Calculated properties

compound & symmetry & case & experiment & theory & remark & theoretical minimum direct energy gap [eV] \\
\hline
BiNbO4 & Cmc21 & -1% uniaxial strain along [010] & BiNbO4 (P-1): optical gap = 3.36 eV (at an unstated temperature, by diffuse reflectance, on a polycrystal) & TASK & - & 3.591 \\
BeSnPSb & Cc & - & - & PBEsol & doubtful: the gap is so narrow that the bands may be crossed or inverted & 0.344 \\
C$_{5}$H$_{12}$O$_{4}$ & I$\bar{4}$ & P = 8 GPa & - & LDA & - & 5.350 \\
MgCu$_{2}$F$_{12}$ & P$\bar{4}$m2 & lattice parameters set to MgAu$_{2}$F$_{12}$ values & - & rev-vdW-DF2 & - & 0.348 \\